Calculated properties

| Crystal | Symmetry | System | measured | Theory | Remark | Theoretical band gap [eV] |
|---|---|---|---|---|---|---|
| ordered SnSe0.5Te0.5 | - | atomically thin sheet, biaxial strain ε∥ = +1% | - | GW (G0W0@r2SCAN) | - | 1.80 |
| BaY2Se3 | P-3m1 | 33% unlike-species pairs, P3m1 ordering | - | DFT-PBEsol | - | 0.00 |
| ScCoBC | Pm | 33% unlike-species pairs, Pm ordering | - | r2SCAN+rVV10 | - | 0.00 |
| BaFe4O7 | P63/m | under uniaxial strain of +2.25% in the [1-100] direction, other dimensions fixed | - | DFT-HSE06 | not the ground state | 2.52 |
| BaCaIrZn6 | P3m1 | - | - | DFT-HSE06 | - | 0.00 |
| MgPbSnTe3 | P3m1 | -1.5% strain applied along the [0001] axis | - | DFT-HSE06 | - | 0.48 |
| ordered Hf0.5Zr0.5Fe2 | F-43m | -2% strain applied along the [001] axis | - | GAM | - | 0.00 |
| BePbHgSe3 | Cm | using the BeCdHgSe3 cell parameters | - | DFT-r2SCAN | - | 1.14 |
| Zn4O3S | I-42m | +1.6% uniaxial strain along [110] | - | DFT-PBEsol | - | 0.73 |
| Pb3STe2 | Immm | - | - | DFT-HSE06 | - | 0.94 |
| CoPd2 | Immm | ferromagnetic alignment | - | DFT-r2SCAN | - | 0.00 |
| InSb4Al2N7 | R3m | - | - | DFT-r2SCAN | - | 0.00 |
| bcc In | - | - | In (I4/mmm): band gap 0 eV (a metal, no gap) | DFT (LDA) | - | 0.00 |
| Cd2SiGeP3As | P1 | - | - | DFT-HSE06 | - | 1.90 |
| Mn3Co3Ni2 | Immm | +2% isotropic strain within the (100) plane | - | HSE12s | - | 0.00 |
| altaite (PbTe) | - | +3.6% shear deformation between [110] and [001] | unstrained PbTe (Fm-3m): band gap 0.31 eV (direct) | HISS | - | 0.98 |
| La3Ag3Si2Ge | P-62m | - | - | DFT-HSE06 | - | 0.00 |
| Ca2In | Cmcm | under 1.5 GPa pressure | - | DFT-HSE06 | - | 0.00 |
| KLuO2 | R-3m | - | - | PBEsol+SOC | - | 3.52 |
| ZnO2 | Pa-3 | +2% uniaxial strain along [110] | ZnO2 (Pa-3): band gap 4.6 eV (nanostructure, optical absorption) | DFT-HSE06 | - | 4.31 |
| L12 ScIr3 | Pm-3m | at 2 GPa | - | DFT-HSE06 | - | 0.00 |
| InSc2CSn | P4/mmm | - | - | AM05 | - | 0.00 |
| C10H12N2 | P-1 | - | - | MS-PBEl | - | 3.13 |
| C9H8BrNS | P-1 | - | - | HSE06+D3(BJ) | - | 2.91 |
| C12H11Cl3CoN6 | P-1 | - | - | PBEsol+DMFT | - | 2.46 |
| Y2Sc3GaN6 | Pm | - | - | B1WC | - | 1.27 |
| Al2SSe2 | I41md | -1.2% strain applied along the [110] axis | - | PBE0 | - | 4.27 |
| CaCr2S4 | P2/m | uud spin arrangement | - | SOGGA11-X | - | 3.78 |
| AuIn2 | Pnma | -1.6% isotropic strain within the (100) plane | unstrained AuIn2 (Fm-3m): band gap 0 eV (a metal, no gap) | DFT-r2SCAN | - | 0.00 |
| TiNbCo5Al | Pmm2 | - | - | MS1 | - | 0.00 |
| Ag2CdZn3Ga2S8 | P1 | -3% strain applied along the [010] axis | - | GLLB-SC | - | 2.78 |
| C2CdN2 | P42/mnm | - | - | r2SCAN-L | - | 4.14 |